Computed values

crystal & space group & case & functional & remark & result & measured \\
\hline
CdI2-type silicon(IV) sulfide & - & +2.25% axial strain in the [11-20] direction & N12 & - & theoretical VBM–CBM gap 1.32 eV & - \\
AlIn3P4 & Pmm2 & - & evGW@r²SCAN & - & theoretical VBM–CBM gap 1.87 eV & AlIn3P4 (alloy, P63mc): band gap = 2.05 eV (nanostructure, 300 K, cathodoluminescence) \\
MoGeSi & P4/mmm & - & DFT-r2SCAN & doubtful & ρ(300 K) 22.2 μΩ-cm & - \\
PbBeSSe & R3m & - & DFT-PBEsol & - & frequency of the lowest Γ-point optical mode (negative values denote imaginary frequencies) 28.00 cm-1 & - \\
Hf3SrBaS8 & Cm & - & vdW-DF-cx & doubtful: it includes the strain energy of another functional's geometry & formation energy per atom -1.89 eV/atom & - \\
GaNiPtZr & P-6m2 & - & r²SCAN+SOC & - & DOS within ~0.2 eV of E_F 0.522 states/eV per atom & - \\
Rb4ClBr3 & Pm-3m & - & r²SCAN+SOC & - & formation energy per atom -2.11 eV/atom & - \\
Hg7MgSSe7 & P3m1 & - & DFT-r2SCAN & doubtful: two programs disagree under PBEsol & mean atomic volume 28.7 Å³/atom & - \\
ZrSc2N3 & Immm & - & DFT-PBEsol & - & formation energy per atom -2.08 eV/atom & - \\
NiHg & Pm-3m & (001) in-plane biaxial strain of -1.5% & HISS & - & frequency of the lowest Γ-point optical mode (negative values denote imaginary frequencies) 181.4 cm-1 & - \\
GaAl2Zr6C3 & C2/m & (001) in-plane biaxial strain of -1% & DFT-r2SCAN & - & DOS within ~0.4 eV of E_F 0.358 states/eV per atom; strain energy per atom 3.242 meV per atom; average in-plane stress (σ_xx + σ_yy)/2 (tensile > 0) -3.076 GPa & - \\
cadmium selenogallate (CdGa2Se4) & P-42m & in the MgGa2Se4 lattice & DFT-r2SCAN & - & frequency of the lowest Γ-point optical mode (negative values denote imaginary frequencies) 59.08 cm-1 & - \\
rock-salt InN & Fm-3m & +1% uniaxial strain along [111], other dimensions held & DFT-HSE06 & without LO-TO splitting & highest optical phonon frequency at Γ 269 cm-1 & InN (F-43m): highest zone-centre phonon = 457 cm⁻¹ (film, Raman scattering) \\
Zn2Pb2SSe3 & R3m & - & LDA+U & - & mean atomic volume 26.1 Å³/atom & - \\
MgCa2SbAs & Cmc21 & - & DFT-r2SCAN & - & directional harmonic mean hole mass ⟨1/m_h*⟩⁻¹ 0.297 mₑ & - \\
B8 aluminium arsenide & - & (0001) in-plane biaxial strain of -1.2% & GFN1-xTB (tight binding) & doubtful: it relaxed to a cell whose proportions differ from the given one's by over 8% & frequency of the lowest Γ-point optical mode (negative values denote imaginary frequencies) 115.2 cm-1 & - \\
Be2Hg4Te5Se & Cm & - & DFT-r2SCAN & - & directional harmonic mean hole mass ⟨1/m_h*⟩⁻¹ 0.154 mₑ; highest phonon frequency at q = 0 for the cell used in the calculation 460.1 cm-1; enthalpy of mixing ΔH_mix from the Cmc21 end members BeHg2Te3 and BeHg2Se3 1.593 meV per atom & - \\
MgSnO3 & R32 & - & DFT-PBEsol & - & bulk modulus K 159 GPa & - \\
MoTiN & P4/nmm & in the HfMoN lattice & DFT-HSE06 & - & frequency of the lowest Γ-point optical mode (negative values denote imaginary frequencies) 136.2 cm-1 & - \\
Co4GeSi & P4/mmm & - & DFT-r2SCAN & - & DOS within ~0.2 eV of E_F 1.003 states/eV per atom; spin polarisation near the Fermi level -76.50 %; maximum local spin moment 0.760 μ_B & - \\
Sn4S7Se & Cm & - & rev-vdW-DF2 & doubtful: it includes the strain energy of another functional's geometry & formation energy per atom -0.41 eV/atom & - \\
ZrY2As3 & I4/mmm & - & DFT-PBEsol & - & DOS within ~0.2 eV of E_F 0.289 states/eV per atom; arithmetic mean of the Voigt and Reuss shear moduli 61.60 GPa; VRH Young's modulus 152.4 GPa; elastic constant C11 172.1 GPa; elastic constant C12 91.41 GPa; elastic constant C13 24.48 GPa & - \\
rutile-type ruthenium oxide & - & +3% biaxial strain in (110), no Poisson relaxation & DFT-r2SCAN & - & mean NN distance 1.971 Å; minimum distance from O to its nearest neighbors 1.945 Å; maximum distance from O to its first-shell neighbors 2.040 Å & - \\
NbSn2Te6 & C2/m & - & r²SCAN+rVV10 & - & DOS within ~0.2 eV of E_F 0.408 states/eV per atom; arithmetic mean of the Voigt and Reuss shear moduli 15.84 GPa; VRH Young's modulus 40.54 GPa; Poisson's ratio (Voigt–Reuss–Hill average) 0.279 & - \\